When ZnCdAl (space group P4mm) (-3% uniaxial strain along [110], other dimensions held) is calculated with PBE+D3(BJ), the density of states within about 0.2 eV of the Fermi level is 0.274 states/eV per atom, the mean Fermi velocity is 10.32 10⁵ m/s, the energy relative to the unstrained cell is 6.323 meV/atom and the uniaxial stress, positive in tension is -3.878 GPa.

When Pd3Ni3Mn2N2 (space group P4mm) is calculated with PBE, the volume is 12.7 Å³ per atom.

When YSc2In2N5 (space group Amm2) is calculated with SCAN (remark: doubtful), the hole mass (harmonic mean over directions) is 0.379 m_e.

When SrLaZnSbO6 (space group F-43m) is calculated with PBE, the electron effective mass is 0.26 electron masses.

When KTiH3 (space group Pm-3m) (on the lattice of KVH3) is calculated with r2SCAN, the largest spin moment on one atom is 1.437 μB.

We ran LDA on chalcopyrite copper aluminum disulfide (space group I-42d) and found that its volume is 17.7 Å³ per atom. Experimentally, it has a volume of 18.38 Å³/atom (diffraction).

When chromium antimonide (space group P6_3/mmc) (on the lattice of TiSb) is calculated with PBE, the density of states within about 0.2 eV of the Fermi level is 0.591 states/eV per atom, the spin polarisation near the Fermi level is 66.32 % and the largest spin moment on one atom is 3.078 μB. Experiment gives unstrained CrSb (B8_1 (NiAs type), P63/mmc) an ordered moment of 2.7 μB (for Cr, given as 2S, below Neel point, neutron diffraction).

We ran PBEsol on LuSi2NbO8 (space group I-4m2) (+2.4% biaxial strain in the (100) plane) and found that its lattice constant c is 6.069 Å, its density is 5.625 g/cm³, its mean distance to the nearest neighbour is 1.725 Å, its shortest distance from O to its first shell of neighbours is 1.644 Å, its longest distance from O to its first shell of neighbours is 1.661 Å and its strain normal to the (100) plane is -1.176 %.

We ran SCAN on PbZnS2 (space group P3m1) and found that its calculated band gap is 1.06 eV.

We ran r2SCAN on In2GaSb3 (space group Imm2) (remark: without LO-TO splitting) and found that its highest zone-center phonon is 206 cm⁻¹.

We ran PBEsol on zinc blende tin carbide (space group F-43m) (remark: without LO-TO splitting) and found that its highest zone-center phonon is 556 cm⁻¹.

We ran PET-MAD-S 1.6 (machine-learned potential) on ZrTi7Si8 (space group Pmmm) and found that its volume is 15.0 Å³ per atom.